{"compound": "rhombohedral PtGa3Te", "space_group": "R-3m", "method": "r2SCAN+D4", "volume [Å³ per atom]": 22.0}
{"compound": "TiTaMo", "space_group": "Cm", "method": "DFT (r2SCAN)", "volume [Å³ per atom]": 16.7}
{"compound": "orthorhombic Ni11B8", "space_group": "Pbam", "method": "DFT (r2SCAN)", "density [g/cm³]": 7.67, "cohesive energy [eV/atom]": 5.51, "states at Fermi level [per eV per atom]": 0.392}
{"compound": "tetragonal SrZn11", "space_group": "I4_1/amd", "lab value": "volume 16.61 Å³/atom (298 K, diffraction)", "method": "DFT (r2SCAN)", "volume [Å³ per atom]": 15.9}
{"compound": "monoclinic Zr2N2Te", "space_group": "C2/c", "method": "DFT (r2SCAN)", "volume [Å³ per atom]": 19.5}
{"compound": "cubic Rb2LiGdH6", "space_group": "Fm-3m", "method": "DFT (r2SCAN)", "volume [Å³ per atom]": 16.9}
{"compound": "triclinic (H3O)2(NO2)(NO3)3", "space_group": "P1", "method": "r2SCAN+rVV10", "depth of the self-trapped hole's level [eV]": 3.74, "hole self-trapping energy [eV]": 1.81}
{"compound": "orthorhombic V3TcMn2", "space_group": "Cmmm", "method": "DFT (r2SCAN)", "largest atomic moment [μB]": 2.73, "magnetisation [T]": 0.05, "size of the spin polarisation at Fermi level [%]": 27}
{"compound": "rhombohedral Pt3In4Sn", "space_group": "R-3m", "method": "r2SCAN+rVV10", "density [g/cm³]": 11.63, "energy above competing phases [meV/atom]": 60, "cohesive energy [eV/atom]": 4.55, "states at Fermi level [per eV per atom]": 0.32}
{"compound": "BaCuP", "space_group": "P63/mmc", "system": "(11-24) surface", "method": "r2SCAN+rVV10", "surface energy [J/m²]": 0.85}
{"compound": "tetragonal Au2ThBr4Cl2", "space_group": "P4_2/mnm", "method": "r2SCAN+rVV10", "density [g/cm³]": 6.11, "energy above competing phases [meV/atom]": 221, "cohesive energy [eV/atom]": 3.60}
{"compound": "rhombohedral Tm3AlO6", "space_group": "R-3", "method": "DFT (r2SCAN)", "remark": "4f moments left out", "net moment [μB per atom]": 0.00}
{"compound": "Nd2NiO4", "space_group": "P42/ncm", "method": "r2SCAN+U", "density [g/cm³]": 7.41, "energy above competing phases [meV/atom]": 26}
{"compound": "trigonal NaLa2Th2Os", "space_group": "P-3m1", "method": "DFT (PBEsol)", "density [g/cm³]": 7.98, "energy above competing phases [meV/atom]": 206, "states at Fermi level [per eV per atom]": 1.26}
{"compound": "rhombohedral W2As4Te3Se", "space_group": "R3m", "method": "optB86b-vdW", "volume [Å³ per atom]": 24.6}
{"compound": "ScNi3", "space_group": "Cmcm", "method": "DFT (r2SCAN)", "density [g/cm³]": 7.17, "energy above competing phases [meV/atom]": 24, "cohesive energy [eV/atom]": 4.87, "states at Fermi level [per eV per atom]": 0.78}
{"compound": "Gd3Al5O12 garnet", "lab value": "density 5.95 g/cm³ (garnet)", "method": "DFT (r2SCAN)", "density [g/cm³]": 5.98, "energy above competing phases [meV/atom]": -8, "cohesive energy [eV/atom]": 6.72}
{"compound": "Au", "space_group": "Fm-3m", "method": "r2SCAN+rVV10", "energy of formation [eV per atom]": 0.00}
{"compound": "CaSnF6", "space_group": "R-3", "system": "(01-12) surface, against: Si", "method": "r2SCAN+rVV10", "semilocal ionisation energy [eV]": 10.59, "semilocal electron affinity [eV]": 4.01}
{"compound": "MoO3-II", "space_group": "P21/m", "method": "r2SCAN+rVV10", "net moment [μB per atom]": 0.00}
{"compound": "orthorhombic VO2", "space_group": "Pbca", "method": "DFT (r2SCAN)", "lead of parallel spins over the best other order [meV per magnetic atom]": 25}
{"compound": "Ba2YTaO6", "space_group": "I4/m", "system": "neutral Ta vacancy, Ta-rich", "method": "DFT (r2SCAN)", "defect formation energy [eV]": 17.89}
{"compound": "monoclinic Be2GaSi2N5", "space_group": "P2_1", "method": "DFT (r2SCAN)", "shear modulus [GPa]": 165, "Young's modulus [GPa]": 398}
{"compound": "r-BS", "space_group": "R-3m", "method": "the study of doping limits (r2SCAN+rVV10, against HSE06's band edges)", "p-type doping limit above the valence-band top [eV]": -1.99, "n-type doping limit below the conduction-band bottom [eV]": 0.23}
{"compound": "monoclinic NaYBr4 (110)", "space_group": "P2/c", "method": "DFT (r2SCAN)", "surface energy [J/m²]": 0.18}
{"compound": "orthorhombic ScSCl", "space_group": "Pmmn", "system": "zinc-on-scandium substitution", "method": "r2SCAN+rVV10, against HSE06's band edges", "defect's donor level, below the conduction-band bottom [eV]": 2.37, "defect's acceptor level, above the valence-band top [eV]": 0.70, "defect's deepest level, from the nearer band edge [eV]": 0.70}
{"compound": "tetragonal Hf3Pt2CuIn2Sb", "space_group": "I-4m2", "system": "neutral copper vacancy defect", "method": "DFT (r2SCAN)", "change of the net moment by a vacancy [μB]": 0.00}
{"compound": "orthorhombic TaO(PO4)", "space_group": "Pna2_1", "lab value": "TaO(PO4) (P21/c): volume 14.08 Å³/atom (diffraction)", "method": "DFT (r2SCAN)", "volume [Å³ per atom]": 14.5}
{"compound": "trigonal Ga2AlGe3As3O18 (0001)", "space_group": "P312", "system": "against: GaN", "method": "DD-RSH-CAM, as a correction to r2SCAN+rVV10", "ionisation energy by DD-RSH-CAM [eV]": 11.61, "electron affinity by DD-RSH-CAM [eV]": 6.03}
{"compound": "monoclinic Y2ThNi2 (20-3)", "space_group": "C2/m", "system": "ISPIN = 1", "method": "DFT (r2SCAN)", "work function [eV]": 2.82}
{"compound": "orthorhombic Zr3Re10N20", "space_group": "Pnnm", "method": "DFT (r2SCAN)", "shear modulus [GPa]": 137, "Young's modulus [GPa]": 344}
{"compound": "monoclinic LiZn8GaSe2S8", "space_group": "P2/m", "method": "G0W0 from r2SCAN", "calculated band gap by G0W0 [eV]": 2.99}